Compound & Space group & System & Functional & Remark & Result & measured \\
\hline
Ag$_2$In$_2$GaSn$_3$ & C222 & ε$_{biax}$ = +1% in the (100) plane & r²SCAN & - & ρ 7.699 g/cm3 & - \\
Zn2GeO4 & R-3 & -2% uniaxial strain along [0001] & rigid-ion Morse (force field) & without LO-TO splitting & highest-frequency Γ mode without LO–TO splitting 889 1/cm & unstrained Zn2GeO4 (R-3): highest zone-centre phonon 802 cm⁻¹ (micro-Raman) \\
SiI$_3$F & Pnma & 4.5 GPa & PBEsol+D3(BJ) & doubtful & hole conductivity effective mass (directional harmonic mean) 0.868 m_0 & - \\
hafnium trisulfide (HfS$_3$) & P2$_1$/m & [100] axis strained by +3%, remaining dimensions unchanged & HSE06+D3 & - & theoretical minimum vertical band gap 1.956 eV; hole conductivity effective mass (directional harmonic mean) 0.688 m_0; strain-induced change in total energy 5.514 meV per atom; applied uniaxial stress (σ > 0 for tension) 2.857 GPa & HfS3 (monoclinic ZrSe3-type, P21/m): smallest direct gap 2.3 eV (nanostructure, UV-vis-NIR absorption) \\
Mg$_2$Y$_3$Al & P$\bar{3}$m1 & - & SevenNet-l3i5 (machine-learned potential) & - & enthalpy of formation -0.2 eV/atom & - \\
Ir$_2$CoAl$_3$ & P4/mmm & - & MACE-MPA-0 (machine-learned potential) & - & enthalpy of formation -0.8 eV/atom & - \\
Mg$_4$AuCu$_2$Ga & R$\bar{3}$m & - & SOGGA & - & enthalpy of formation -0.2 eV/atom & - \\
MoRu$_2$Ni & P4/mmm & - & BEEF-vdW & - & stiffness matrix element C13 210.3 GPa; stiffness matrix element C33 373.9 GPa; stiffness matrix element C44 173.9 GPa; Hill-averaged Poisson ratio 0.275; longitudinal wave speed c$_L$ in a polycrystal 6.414 km/s; polycrystalline transverse sound velocity 3.576 km/s & - \\